Computed values

V2InO5 (space group Pmmn) by PBE+U → net magnetic moment 0.38 μB/atom
Zr2WMoS8 (space group P3m1), external pressure of 3 GPa by PBE+D3(BJ) → lattice constant a 3.300 Å, lattice constant c 23.29 Å, density 5.434 g/cm³, mean distance to the nearest neighbour 2.470 Å, shortest distance from Zr to its first shell of neighbours 2.505 Å, longest distance from Zr to its first shell of neighbours 2.514 Å
HfZrS4 (space group P1) by r2SCAN+rVV10 (remark: doubtful: it includes the strain energy of another functional's geometry) → energy relative to the C2/m order with 33% unlike pairs 0.200 meV/atom
YC6 (space group Pm-3m) by DFT (r2SCAN) → mean distance to the nearest neighbour 1.537 Å
WMo (space group Cmmm) by DFT (LDA) → formation energy 0.00 eV/atom
CsKSnCl6 (space group P4/nmm) by DFT-PBEsol → mean electron effective mass 0.49 m_e
monoclinic Nb6C5 (space group C2/m), (001) in-plane biaxial strain of +2.4% by DFT-PBEsol → longest distance from C to its first shell of neighbours 2.285 Å, strain normal to the (001) plane -1.557 %
HgZnTe2 (space group P-4m2) by PET-MAD-S 1.6+D3(BJ) (machine-learned potential) → volume 31.2 Å³/atom
MnFePt6 (space group P4/mmm), (100) in-plane biaxial strain of +1% by CHGNet 0.3.0 (machine-learned potential) → volume 15.0 Å³/atom
LiNbCl6 (space group R-3) by DFT (LDA) → mean electron effective mass 1.39 m_e
L12 MnPt3 (space group Pm-3m) by r2SCAN+rVV10 → density of states within about 0.2 eV of the Fermi level 0.702 states/eV per atom, mean Fermi velocity 4.802 10⁵ m/s, spin polarisation near the Fermi level 22.31 %, largest spin moment on one atom 4.030 μB; vs observed: ordered moment 3.6 μB (for Mn)
Ga4Sb3As (space group P-43m) by DFT-PBEsol (remark: doubtful) → density of states within about 0.2 eV of the Fermi level 0.023 states/eV per atom
TiCl4 (space group P2/c), at the lattice parameters of HfCl4 by PBE+D3(BJ) (remark: without LO-TO splitting) → highest zone-center phonon frequency 438 cm-1
SiO2 (space group P2_13) by DFT-PBE → volume 15.8 Å³/atom; vs observed: volume 15.29 Å³/atom (diffraction)
Rh3Si2Se2 (space group R-3m) by DFT (r2SCAN) → density of states within about 0.2 eV of the Fermi level 0.415 states/eV per atom, shear modulus (Hill average) 65.37 GPa, Young's modulus (Hill average) 168.6 GPa, elastic constant C11 216.6 GPa, elastic constant C12 81.83 GPa, elastic constant C13 86.36 GPa
Si2GeSn (space group P-4m2) by DFT (LDA) → volume 23.8 Å³/atom
Ni3TeO6 (space group R3) by DFT-PBEsol → largest spin moment on one atom 1.460 μB; vs observed: ordered moment 1.93 μB (for Ni, 1.5 K, neutron powder diffraction)
Ga3AlN4 (space group P-43m), +1% axial strain along [111] at fixed cross-section by DFT-PBE → calculated smallest direct gap 2.061 eV; vs observed: Ga3AlN4 (alloy, P63mc): band gap 3.95 eV (film, 106 nm, 300 K, spectroscopic ellipsometry)
CuPt-ordered Ga2AsSb (space group R3m), -2.25% biaxial strain in the (0001) plane by DFT (LDA) (remark: doubtful: the average over energy may be far from the value at the Fermi level itself, and can even change the other way) → density of states within about 0.2 eV of the Fermi level 0.023 states/eV per atom
PbGeMoO6 (space group P312) by PET-MAD-S 1.6 (machine-learned potential) (remark: without LO-TO splitting) → highest zone-center phonon frequency 737 cm-1
BN (space group Fmm2), +2.4% biaxial strain parallel to (010), zero out-of-plane strain by GW (G0W0 from PBE) → calculated band gap 4.72 eV; vs observed: unstrained BN (phase not stated): band gap 6.0 eV (indirect)
LiHNb2O6 (space group R3) by DFT-PBE (remark: doubtful) → mean electron effective mass 1.83 m_e
NaNbO3 (space group R3c) by PBE+D3(BJ)-ATM → bulk modulus 113 GPa; vs observed: NaNbO3 (Pbcm): bulk modulus 157.5 GPa (298 K)
PdNi3Al4 (space group P4/mmm) by DFT-PBEsol → volume 12.4 Å³/atom
cubic CsPbBr3 (space group Pm-3m), (111) in-plane biaxial strain of -1.5% by PET-OMat-S (machine-learned potential) (remark: without LO-TO splitting) → highest zone-center phonon frequency 81 cm-1
AgCu2Sn (space group Amm2), (100) in-plane biaxial strain of +1% by DFT-PBEsol → density of states within about 0.2 eV of the Fermi level 0.260 states/eV per atom, energy relative to the unstrained cell 1.131 meV/atom, mean in-plane stress, positive in tension 1.241 GPa
LaIr2 (space group Fd-3m), +2.4% uniaxial strain along [110], other dimensions held by DFT (LDA) (remark: doubtful) → density of states within about 0.2 eV of the Fermi level 0.590 states/eV per atom
AuSbTe2 (space group R3m), (0001) in-plane biaxial strain of -1.5% by DFT (LDA) → density of states within about 0.2 eV of the Fermi level 0.552 states/eV per atom, mean Fermi velocity 8.733 10⁵ m/s
MgMnTe2 (space group P3m1) by DFT (LDA) (remark: not the ground state; doubtful: the gap is so narrow that the bands may be inverted) → mean electron effective mass 3.18 m_e
CrI3, nanosheet by DFT (LDA) → electron affinity 4.62 eV
Zr3GeO8 (space group Amm2) by MACE-MPA-0+D3(BJ) (machine-learned potential) → volume 11.2 Å³/atom; vs observed: Zr3GeO8 (I-42m): volume 10.91 Å³/atom (diffraction)
WMoSeTe3 (space group P3m1), (0001) in-plane biaxial strain of +0.5% by rev-vdW-DF2 → hole mass (harmonic mean over directions) 1.416 m_e, energy relative to the unstrained cell 0.565 meV/atom, mean in-plane stress, positive in tension 0.814 GPa